Computed values

Co3 Fe1 Ti1 Zr1 in P-3m1 by PBE → lattice constant a 4.865 Å, lattice constant c 7.720 Å
Al7 Ga6 Ge4 Mn4 in F-43m by PBE → lattice constant a 11.02 Å
Ba2TiSnO6 in Amm2 by PBEsol → lattice constant a 8.055 Å, lattice constant b 5.774 Å, lattice constant c 5.795 Å, density 6.620 g/cm³, mean distance to the nearest neighbour 2.125 Å
Ge1 O4 Si1 in Cm, -2% biaxial strain parallel to (100) by PBE → lattice constant a 9.898 Å, lattice constant b 10.30 Å, lattice constant c 5.035 Å, density 2.435 g/cm³, mean distance to the nearest neighbour 1.671 Å, shortest distance from Si to its first shell of neighbours 1.632 Å
WCrO4 in Cmmm by PBE → lattice constant a 6.568 Å, lattice constant b 6.801 Å, lattice constant c 2.880 Å, density 7.740 g/cm³, mean distance to the nearest neighbour 1.957 Å, shortest distance from O to its first shell of neighbours 1.930 Å
Ba1 Li4 Mg1 Si2 in Pmm2, -3.6% biaxial strain parallel to (100) by PBEsol → lattice constant a 4.554 Å, lattice constant b 6.030 Å, lattice constant c 5.631 Å, density 2.637 g/cm³, mean distance to the nearest neighbour 2.667 Å, shortest distance from Mg to its first shell of neighbours 2.887 Å
4H-SiC, external pressure of 6 GPa by PBEsol → lattice constant a 3.051 Å, lattice constant c 9.988 Å, density 3.307 g/cm³, mean distance to the nearest neighbour 1.868 Å, shortest distance from C to its first shell of neighbours 1.867 Å, longest distance from C to its first shell of neighbours 1.878 Å; vs lab value: SiC (4H, P63mc) at ambient pressure: a = 3.081, c = 10.085 Å, density 3.22 g/cm³ (298 K, from lattice parameters)
LaTaTe in P4/nmm, at 2 GPa by PBE → lattice constant a 3.987 Å, lattice constant c 10.76 Å, density 8.689 g/cm³, mean distance to the nearest neighbour 3.036 Å, shortest distance from La to its first shell of neighbours 3.145 Å, longest distance from La to its first shell of neighbours 3.987 Å
fluorite-type LaH2 in Fm-3m by r2SCAN → lattice constant a 5.659 Å, density 5.165 g/cm³, mean distance to the nearest neighbour 2.450 Å; vs lab value: a = 5.667 Å (fluorite, X-ray diffraction), density 5.14 g/cm³ (fcc)
Ge1 Mg1 N2 in P3m1, under uniaxial strain of -0.8% in the [0001] direction by PBE → lattice constant a 3.250 Å, lattice constant c 5.374 Å, density 4.221 g/cm³, mean distance to the nearest neighbour 1.897 Å, mean transverse strain 0.156 %; vs lab value: unstrained Ge1 Mg1 N2 (Pna21): density 4.41 g/cm³ (X-ray density, X-ray powder diffraction)
Co1 Ni2 Si6 in I4/mmm, -0.5% biaxial strain parallel to (110) by PBE → lattice constant a 3.825 Å, lattice constant c 16.06 Å, density 4.874 g/cm³, mean distance to the nearest neighbour 2.321 Å, shortest distance from Ni to its first shell of neighbours 2.326 Å, longest distance from Ni to its first shell of neighbours 2.360 Å
Bi1 I2 Sb1 Se2 in Pmn21, -1.5% biaxial strain parallel to (010) by PBE+D3(BJ) → lattice constant a 4.089 Å, lattice constant b 8.728 Å, lattice constant c 10.33 Å, density 6.688 g/cm³, mean distance to the nearest neighbour 2.870 Å, shortest distance from Sb to its first shell of neighbours 2.643 Å
As1 Ga2 In1 Sb2 in P3m1, +1% biaxial strain parallel to (11-20) by PBEsol → lattice constant a 4.341 Å, lattice constant c 10.74 Å, density 5.475 g/cm³, mean distance to the nearest neighbour 2.627 Å, shortest distance from In to its first shell of neighbours 2.644 Å, longest distance from In to its first shell of neighbours 2.752 Å
Cd1 Pb1 S1 Se1 in R3m, external pressure of 1 GPa by PBEsol → lattice constant a 4.057 Å, lattice constant c 19.82 Å, density 7.592 g/cm³, mean distance to the nearest neighbour 2.802 Å, shortest distance from Se to its first shell of neighbours 2.822 Å, longest distance from Se to its first shell of neighbours 2.996 Å
InGaO3 II, under uniaxial strain of +1% in the [0001] direction by PBEsol → lattice constant a 3.319 Å, lattice constant c 12.18 Å, density 6.646 g/cm³, mean distance to the nearest neighbour 1.996 Å, shortest distance from In to its first shell of neighbours 2.194 Å, longest distance from In to its first shell of neighbours 2.194 Å; vs lab value: unstrained InGaO3 (P63/mmc): a = 3.31, c = 12.039 Å (diffraction)
WRu3O8 in Pmmm, +1% biaxial strain in the (001) plane by r2SCAN → lattice constant a 3.100 Å, lattice constant b 6.507 Å, lattice constant c 6.472 Å, density 7.822 g/cm³, mean distance to the nearest neighbour 1.961 Å, shortest distance from Ru to its first shell of neighbours 1.956 Å
LiAu in R-3m by PBE → lattice constant a 2.949 Å, lattice constant c 12.93 Å, density 10.43 g/cm³, mean distance to the nearest neighbour 2.747 Å
K1 Nb1 O6 Sr1 Zr1 in P4/nmm, +2.25% biaxial strain parallel to (001) by r2SCAN → lattice constant a 5.903 Å, lattice constant c 8.089 Å, density 4.794 g/cm³, mean distance to the nearest neighbour 2.196 Å, shortest distance from K to its first shell of neighbours 2.902 Å, longest distance from K to its first shell of neighbours 2.953 Å
MnFeCo6 in P4/mmm, -1.6% uniaxial strain along [110] by LDA → lattice constant a 3.364 Å, lattice constant c 6.838 Å, density 9.966 g/cm³, mean distance to the nearest neighbour 2.359 Å, shortest distance from Fe to its first shell of neighbours 2.359 Å, longest distance from Fe to its first shell of neighbours 2.413 Å
C2 Nb1 Ta1 in P-6m2 by PBE → lattice constant a 3.056 Å, lattice constant c 5.752 Å, density 10.63 g/cm³, mean distance to the nearest neighbour 2.274 Å, shortest distance from C to its first shell of neighbours 2.272 Å, longest distance from C to its first shell of neighbours 2.280 Å
Cu9 Gd1 Sn4 in I4/mcm by PBE+U → lattice constant a 8.662 Å, lattice constant c 12.43 Å
Al1 Ga3 In1 Sb5 in R3m, +1% biaxial strain parallel to (0001) by PBE → lattice constant a 4.504 Å, lattice constant c 54.34 Å, density 5.007 g/cm³, mean distance to the nearest neighbour 2.712 Å, shortest distance from Ga to its first shell of neighbours 2.690 Å, longest distance from Ga to its first shell of neighbours 2.737 Å
elpasolite Cs2LiLaCl6 by PBE → lattice constant a 10.85 Å, density 3.249 g/cm³, mean distance to the nearest neighbour 2.894 Å, shortest distance from La to its first shell of neighbours 2.782 Å, longest distance from La to its first shell of neighbours 2.782 Å; vs lab value: a = 10.724 Å (elpasolite (cubic K2NaAlF6 type), powder X-ray diffraction); Cs2LiLaCl6 (elpasolite, Fm-3m): density 3.3 g/cm³ (single crystal, Ce-doped)
Co2VAsO7 in Cm by PBE+U → lattice constant a 6.489 Å, lattice constant b 8.700 Å, lattice constant c 4.964 Å, β of the conventional cell 102.7 °
SmVO4 in I41/amd by PBE+U → lattice constant a 7.353 Å, lattice constant c 6.443 Å; vs lab value: a = 7.266, c = 6.394 Å (zircon)
Ca2TaSnO6 in P4/mmm, at 10 GPa by LDA → lattice constant a 5.544 Å, lattice constant c 3.911 Å, density 6.572 g/cm³, mean distance to the nearest neighbour 2.119 Å, shortest distance from Ta to its first shell of neighbours 1.956 Å, longest distance from Ta to its first shell of neighbours 1.957 Å
Hg3 Ni2 P10 in R3m by PBE → lattice constant a 7.418 Å, lattice constant c 18.03 Å
Nb3 O8 Ti1 in P2/m by PBEsol → lattice constant a 4.822 Å, lattice constant b 2.919 Å, lattice constant c 9.635 Å, density 5.566 g/cm³, mean distance to the nearest neighbour 1.991 Å, β of the conventional cell 90.68 °
Al3 In1 N4 in R-3m, external pressure of 20 GPa by PBEsol → lattice constant a 2.895 Å, lattice constant c 28.73 Å, density 6.013 g/cm³, mean distance to the nearest neighbour 2.028 Å, mean distance from the Al site to its 6 nearest neighbours 2.009 Å
Bi2 Ge1 Sb2 Te7 in P3m1 by rev-vdW-DF2 → lattice constant a 4.346 Å, lattice constant c 23.82 Å, density 6.935 g/cm³, mean distance to the nearest neighbour 3.055 Å
Ga1 O4 Tl1 Zn1 in R3m, under uniaxial strain of +2% in the [11-20] direction by PBE → lattice constant a 3.426 Å, lattice constant c 26.13 Å, density 7.467 g/cm³, mean distance to the nearest neighbour 2.019 Å, shortest distance from Zn to its first shell of neighbours 2.004 Å, longest distance from Zn to its first shell of neighbours 2.049 Å
Ge2 Si1 Sn1 in P3m1, under uniaxial strain of -1.5% in the [1-100] direction by PBE → lattice constant a 4.136 Å, lattice constant c 20.57 Å, density 4.729 g/cm³, mean distance to the nearest neighbour 2.497 Å, shortest distance from Si to its first shell of neighbours 2.420 Å, longest distance from Si to its first shell of neighbours 2.518 Å